CsCl-type HfCo was studied in rev-vdW-DF2, where its enthalpy of formation equals -0.40 eV atom⁻¹. Experiment gives HfCo (Pm-3m) a formation enthalpy of -0.444 eV per atom (by direct synthesis calorimetry). L21 Pd2TiSn was studied in PET-MAD (a learned potential that was trained on r2SCAN), at its own relaxed structure and not DFT's, where its enthalpy of formation equals -0.61 eV atom⁻¹. monoclinic NaSb (P2_1/c) was studied in vdW-DF2, where its enthalpy of formation equals -0.40 eV atom⁻¹. Experiment gives it a formation enthalpy of -66.11 kJ/mol, or -0.3426 eV/atom (selected value of Hultgren et al.). Within LAK, HoB2 (P6/mmm) is found to have an enthalpy of formation of -0.60 eV atom⁻¹.